Simulation summary

tantalum carbide (No. 139), N dopant on a C site (N_{C}), -1.6% (001) epitaxial strain, dopant fraction 1/16 | PBEsol | density of states N(E) averaged over approximately EF ± 0.4 eV 0.291 states/eV per atom
CaGe2Pd2 (No. 139), Pb dopant on a Ge site (Pb_{Ge}), 1 in every 10 substituted | LDA | density of states N(E) averaged over approximately EF ± 0.4 eV 0.459 states/eV per atom
Ti3O5 (Cmcm) | PBEsol | density of states N(E) averaged over approximately EF ± 0.4 eV 0.608 states/eV per atom | spin polarization near the Fermi level 28.31 % | highest spin magnetic moment among all atomic sites 0.354 Bohr magnetons
tantalum disulfide, P dopant on a S site (P_{S}) in a sheet, 1 in every 24 substituted | PBE (remark: doubtful) | density of states N(E) averaged over approximately EF ± 0.4 eV 0.604 states/eV per atom
Ti2NbN3 (I4/mmm), Sn substituting for Nb, 1 in 5 | LDA | density of states N(E) averaged over approximately EF ± 0.4 eV 0.429 states/eV per atom
MoN2W (No. 156) | PBEsol | density of states N(E) averaged over approximately EF ± 0.4 eV 0.390 states/eV per atom
lithium cuprate (No. 71), neutral vacant O site (Va_{O}), simulation box of 25 atoms | rSCAN (remark: doubtful) | density of states N(E) averaged over approximately EF ± 0.4 eV 0.292 states/eV per atom
Co4PdPt3 (No. 65) | PBE | density of states N(E) averaged over approximately EF ± 0.4 eV 1.161 states/eV per atom | spin polarization near the Fermi level -59.83 % | highest spin magnetic moment among all atomic sites 1.883 Bohr magnetons
RuCuAl4 (R-3m), neutral Al-on-Ru antisite, 24-atom cell | LDA | density of states N(E) averaged over approximately EF ± 0.4 eV 0.403 states/eV per atom
In3Te4 (No. 166) | LDA | density of states N(E) averaged over approximately EF ± 0.4 eV 0.293 states/eV per atom
LuOs4Sc (No. 186) | PBEsol | density of states N(E) averaged over approximately EF ± 0.4 eV 0.900 states/eV per atom | mixing enthalpy with respect to P63/mmc LuOs2 and P63/mmc ScOs2 2.071 meV atom⁻¹
TiTaSi2 (P-6m2), Zr substituting for Ti, 25% Zr | PBEsol | density of states N(E) averaged over approximately EF ± 0.4 eV 0.516 states/eV per atom
Cr2Si2Th (No. 139), Zr dopant on a Th site (Zr_{Th}), 1 in every 5 substituted | PBEsol | density of states N(E) averaged over approximately EF ± 0.4 eV 0.809 states/eV per atom | net spin magnetization integrated over the cell 0.000 Bohr magnetons | highest spin magnetic moment among all atomic sites 1.903 Bohr magnetons
CuPt-ordered AsGa2Sb | PBE (remark: doubtful) | density of states N(E) averaged over approximately EF ± 0.4 eV 0.035 states/eV per atom
PtSSe (No. 156), neutral vacant S site (Va_{S}) (site 4 of 4), simulation box of 36 atoms | rev-vdW-DF2 | density of states N(E) averaged over approximately EF ± 0.4 eV 0.273 states/eV per atom
AuGaTe2 (No. 156), Zn dopant on a Ga site (Zn_{Ga}), with 11.1% zinc | PBE | density of states N(E) averaged over approximately EF ± 0.4 eV 0.299 states/eV per atom
GST124 (No. 166) | rev-vdW-DF2 | density of states N(E) averaged over approximately EF ± 0.4 eV 0.442 states/eV per atom
InN4Ti3 (No. 221) | PBEsol | density of states N(E) averaged over approximately EF ± 0.4 eV 0.453 states/eV per atom
Li (Fm-3m) | LDA | density of states N(E) averaged over approximately EF ± 0.4 eV 0.495 states/eV per atom | free-carrier plasma energy averaged over all directions 6.638 eV | directionally averaged resistivity–mean free path product 9.348 10⁻¹⁶ Ω m²; vs experiment: Li (Im-3m): plasma energy = 6.4 eV (by fitting optical data)
Pt3TeS3Se2 (Cm), Fe substituting for Pt (next to 3 S, 1 Se and 2 Te), 1 in 9 | rev-vdW-DF2 | density of states N(E) averaged over approximately EF ± 0.4 eV 0.324 states/eV per atom | spin polarization near the Fermi level -19.36 % | net spin magnetization integrated over the cell 0.625 Bohr magnetons | highest spin magnetic moment among all atomic sites 0.635 Bohr magnetons
C15 HfZn2 (No. 227), neutral B at an interstitial site (B_{i}), simulation box of 24 atoms | PBEsol | density of states N(E) averaged over approximately EF ± 0.4 eV 0.749 states/eV per atom
NbO4Zr (No. 115), Ta dopant on a Zr site (Ta_{Zr}), 1 in every 4 substituted | LDA | density of states N(E) averaged over approximately EF ± 0.4 eV 0.641 states/eV per atom
(101)-oriented CuAl2-type chromium diantimonide surface, t_film = 10.6 Å | r2SCAN | density of states N(E) averaged over approximately EF ± 0.4 eV 0.586 states/eV per atom | spin polarization near the Fermi level 6.14 % | highest spin magnetic moment among all atomic sites 3.442 Bohr magnetons
PdNiSi2 (Pmn21) | PBE | density of states N(E) averaged over approximately EF ± 0.4 eV 0.288 states/eV per atom